The (010) facet of orthorhombic barium vanadium trisulfide in Cmc2_1 (outermost layer S, subsurface Ba) was studied in r2SCAN meta-GGA, where its surface formation energy equals 0.35 J/m². BaSc2Si3O10 in P21/m was studied in r2SCAN meta-GGA, where its atomic volume equals 12.4 A^3/atom. Measurements on it find a volume of 12.37 Å³/atom (diffraction). Within r2SCAN with HSE06 band edges, Al replacing Zn (Al_{Zn}) in BaZnGaF7 in P2_1/c is found to have a 300 K emission peak width (FWHM) for capture of a VBM hole by the 0 charge state of 0.98 eV. Within r2SCAN meta-GGA, a chemically disordered alloy of CoRhSi in Pnma is found to have an enthalpy of mixing of 23.6 meV/atom, a regular solution parameter Ω of 0.142 eV per shared site, a net spin magnetization of 0.40 μ_B/atom, a density of 8.72 g/cc and a relative excess volume V^E/V_Vegard of 2.8 %. The (001) facet of ScRe2O6 in P2_1/c (outermost layer O, subsurface O and Re) was studied in r2SCAN meta-GGA, where its O surface-atom displacement along the outward normal, referenced to the slab center equals 0.14 Å. Within r2SCAN with HSE06 band edges, antisite Se on the Zn sublattice (Se_{Zn}) in CdZn3Se4 in P-43m (remark: further charges may be stable) is found to have an emission FWHM at 300 K for electron capture in charge state +1 of 0.40 eV. Within HSE06 hybrid DFT, the (100) facet of RhSiTe in P2_1/c (outermost layer Te, subsurface Rh, from the bulk band edges) is found to have an IP of 5.40 eV. Within HSE06 hybrid DFT, a vacancy on the Mo sublattice (V_{Mo}) in MgMo3S4 in P-1 (lattice site 2i, frac. coords [0.46, 0.1, 0.77]) (remark: further charges may be stable) is found to have a charge-state transition level (0/-) referenced to the VBM of 0.63 eV, a charge-state transition level (0/-) under the CBM of 1.26 eV, a charge-state transition level (-/2-) referenced to the VBM of 1.37 eV and a charge-state transition level (-/2-) under the CBM of 0.52 eV.